First-principles data

## orthorhombic Mg<sub>2</sub>SnO<sub>4</sub> (magnesium orthostannate) (space group No. 55), (010)-oriented surface, 9.8 Å thick film
PBE0@PBE results
IP: 8.37 eV

## Pb2SnSe3 (space group Immm), (100) surface, 8.5 Å film
r2SCAN+rVV10 results
remark: doubtful: it includes the strain energy of another functional's geometry
surface energy per unit area: 0.41 J/m²

## tetragonal AgBS<sub>2</sub> (space group No. 122)
PBEsol+D3 results
formation energy from the elements: -0.51 eV per atom

## pyrite-type CdS<sub>2</sub>, Br<sub>S</sub>, 1 of 16 replaced
r2SCAN meta-GGA results
energy of substitution: 0.38 eV

## VPtSi (space group F-43m), neutral Si vacancy, 24-atom cell
r2SCAN meta-GGA results
remark: doubtful
density of states N(E) averaged over approximately E<sub>F</sub> ± 0.4 eV: 0.619 states/eV per atom
spin polarization near the Fermi level: -25.14 %
net spin magnetic moment per cell: 0.349 μ_B
maximum site-projected spin moment: 1.811 μ_B

## Al2NP (space group R3m), neutral P vacancy, 28-atom cell
WC results
net spin magnetic moment per cell: 0.926 μ_B
maximum site-projected spin moment: 0.391 μ_B

## polar orthorhombic hafnium oxide (space group No. 29)
DFT (PBE) results
remark: doubtful: it includes the strain energy of another functional's geometry
formation energy from the elements: -3.53 eV per atom
measured: HfO2 (P21/c): formation enthalpy -1145 kJ/mol (298 K, Barin thermochemical tables)

## rhombohedral Bi<sub>2</sub>S<sub>3</sub> (bismuth sulfide) (space group No. 166), two-dimensional (2D) nanosheet, thickness of 2 layers
PBE+D3(BJ) results
energy of cleavage: 0.35 J/m²

## rhombohedral In<sub>3</sub>Al<sub>2</sub>As<sub>2</sub>Sb<sub>3</sub> (11-20) surface (space group No. 160), 6.7 Å thick film
DFT (PBE) results
IP: 4.90 eV

## monoclinic NiAl<sub>3</sub> (nickel trialuminide) (space group No. 12), (010)-oriented surface, 6.9 Å thick film
WC results
remark: doubtful: it includes the strain energy of another functional's geometry
surface energy per unit area: 1.43 J/m²

## ThCr2Si2-type BaRu2As2 (space group I4/mmm), (101) surface, 11.9 Å film
r2SCAN meta-GGA results
remark: doubtful: it includes the strain energy of another functional's geometry
surface energy per unit area: 1.30 J/m²

## monoclinic Mg<sub>5</sub>ZnO<sub>6</sub> (space group No. 10), P<sub>O</sub> (site 1 of 4), 1 of 12 replaced
DFT (PBE) results
remark: doubtful: the moment doesn't fit the electron count, so bands are partly filled on this k-mesh
net spin magnetic moment per cell: 0.773 μ_B
maximum site-projected spin moment: 0.232 μ_B

## HgMgZn4S4Se2 (space group Cm)
PET-OMAD-S (machine-learned potential) results
polycrystalline shear modulus in the Voigt-Reuss-Hill approximation: 23.34 GPa
VRH-averaged elastic modulus E: 62.45 GPa
ω<sub>max</sub>(Γ) of the simulation cell: 354.3 cm⁻¹
excess enthalpy over a mechanical mixture of Cm HgZn<sub>5</sub>S<sub>4</sub>Se<sub>2</sub> and Cm HgMg<sub>5</sub>S<sub>4</sub>Se<sub>2</sub>: 5.846 meV/atom
ν<sub>H</sub>: 0.338
longitudinal acoustic velocity (polycrystalline average): 4.396 km s⁻¹

## orthorhombic GeSi<sub>3</sub> (010) surface (space group No. 26), 13.4 Å slab, dangling bonds saturated with H
r2SCAN meta-GGA results
slab thickness between the outermost non-H nuclei: 11.07 Å
shortest distance between non-H atoms: 2.347 Å

## tetragonal Sr<sub>2</sub>TiSnO<sub>6</sub> (space group No. 99)
DFT-LDA results
formation energy from the elements: -3.04 eV per atom

## Bi<sub>3</sub>SbSe<sub>6</sub>, two-dimensional (2D) nanosheet
DFT (PBE) results
remark: doubtful: it includes the strain energy of another functional's geometry
formation energy from the elements: -0.34 eV per atom

## rhombohedral LiInO<sub>2</sub> (lithium indium oxide) (space group No. 166), As<sub>O</sub>, 1 of 14 replaced
DFT (PBE) results
net spin magnetic moment per cell: 1 μ_B
maximum site-projected spin moment: 0.428 μ_B

## zincblende SiGe (110) surface, 5.9 Å slab, dangling bonds saturated with H
optB88-vdW results
remark: doubtful: it includes the strain energy of another functional's geometry
surface energy referenced to the bulk and molecular H<sub>2</sub>: 0.262 J/m²

## orthorhombic TiWAl<sub>4</sub> (010) surface (space group No. 38), 9.6 Å thick film
r2SCAN+SOC results
E<sub>vac</sub> − E<sub>F</sub>: 4.35 eV

## alpha-germanium selenide (space group No. 62), two-dimensional (2D) nanosheet, thickness of 2 layers
rev-vdW-DF2 results
average distance from each atom to its closest neighbor: 2.553 Å
height difference Δz between the highest and lowest atoms: 8.117 Å
mean layer spacing: 5.545 Å

## NaLi2N3C3O3 (space group Cm)
DFT (PBE) results
remark: doubtful
direction-averaged hole mass m<sub>h</sub> (harmonic mean): 2.514 mₑ

## Ti2SiGe (space group Pmmm), In substituting for Si, 1 in 8
DFT-LDA results
density of states N(E) averaged over approximately E<sub>F</sub> ± 0.4 eV: 0.647 states/eV per atom

## θ-alumina
PW91 results
average volume per atom: 9.7 Å3/atom
measured: volume 9.37 Å³/atom (diffraction)

## cubic LiPdAl<sub>2</sub> (space group No. 225)
DFT (PBEsol) results
density of states N(E) averaged over approximately E<sub>F</sub> ± 0.4 eV: 0.225 states/eV per atom